* orthorhombic Ba₂O₅RbTa (Immm), cell parameters taken from RbSr₂TaO₅: DSH calculated lowest direct bandgap 6.439 eV
* hexagonal LiZr₃ (P6₃/mmc): PET-OMAD-S (machine-learned potential) K0 72 GPa
* rhombohedral trizirconium tetranitride (R-3m): TASK calculated band gap 1.76 eV; vs measured: Zr3N4 (cubic Th3P4 type, I-43d): band gap = 1.6 eV (direct; spectroscopy combined with theory, soft X-ray spectroscopy)
* tetragonal KLiS₂Zn (I-4m2): DFT-r2SCAN cell parameter a 3.937 angstrom, unit cell dimension c 13.21 angstrom, calculated density 2.847 g cm⁻³, ⟨dNN⟩ 2.587 angstrom
* Pb3Cd2S3Te2 (R3m): DFT-r2SCAN CBM effective mass 0.22 mₑ
* trigonal As₃B₂Ga (P3m1): RPA@r²SCAN E_f -0.05 eV/atom
* BaHSI (P63mc): PET-OMAD-S (machine-learned potential) V/N 32.5 Å^3/atom
* Ta5Al (Cmmm): TM E_f -0.06 eV/atom
* monoclinic RhV (P2/m): r²SCAN+SOC V/N 13.4 Å^3/atom; vs measured: RhV (P4/mmm): volume = 13.58 Å³/atom (diffraction)
* monoclinic Nb₂O₈SiSr (C2/m): HSE12s V/N 14.4 Å^3/atom
* orthorhombic Ga₃IrLa (Fmm2): LAK density of electronic states g(E) within roughly 0.4 eV on either side of the Fermi level 0.515 states/eV per atom
* orthorhombic Cd₃S₂Se (Pmn2₁): PET-OMAD-S (machine-learned potential) E_f -0.61 eV/atom
* Ba2SnGe (Amm2), +0.75% biaxial strain in the (001) plane: DFT-PBEsol density of electronic states g(E) within roughly 0.2 eV on either side of the Fermi level 0.378 states/eV per atom, Fermi-surface average of vF 2.942 10⁵ m/s, energy relative to the unstrained structure 0.678 meV atom⁻¹, ⟨σ∥⟩ (tension positive) 0.450 GPa
* rhombohedral Cl₃InTl (R3): v2-sregTM calculated band gap 2.03 eV
* rhombohedral Al₃NiPt₂ (R3m), biaxially strained by +1% in the (11-20) plane: DFT-PBEsol (remark: without LO-TO splitting) highest optical phonon frequency at Γ 326 cm^-1
* tetragonal BiO₂Y₂ (I4/mmm), uniaxial strain ε = +4.5% along [100]: DFT-HSE06 lowest zone-center optical phonon frequency (negative if imaginary) 55.36 cm^-1